SnAu2Cs2 in I4_1/amd, no. 141 by r2SCAN → ΔEf -0.34 eV per atom
RbCaS in P4/nmm by r2SCAN → ΔEf -1.37 eV per atom
AlSb in F-43m by diffusion Monte Carlo on cohesion (with LDA's fixed nodes, against r2SCAN) → ΔE_coh (DMC − DFT) 0.02 eV per atom
CrGe4 in P-3m1, no. 164 by r2SCAN → mean atomic volume 21.0 Å3/atom
AlWO4 in C2/m by AFQMC on the volume (with the RPA's size correction) → AFQMC atomic volume 9.89 Å3/atom, AFQMC volume correction -0.1 %, B_AFQMC 260 GPa [experiment: volume 9.78 Å³/atom (diffraction)]
SnCuP in Cmcm, no. 63 by r2SCAN+rVV10 → ρ 5.61 g cm⁻³, signed distance to the hull of all other phases (positive above) 164 meV per atom, atomisation energy per atom 3.65 eV per atom, DOS at the Fermi level 0.18 per eV per atom
FeMnB2 in Pmn2_1, no. 31 by PBEsol → magnetic moment 0.77 Bohr magnetons per atom [experiment: FeMnB2 (alloy, Pnma): saturation moment per atom 0.6816 μB (magnetometry)]
columbite-type nickel metavanadate by r2SCAN+U → mean atomic volume 9.8 Å3/atom [experiment: NiV2O6 (P-1): volume 10.88 Å³/atom (diffraction)]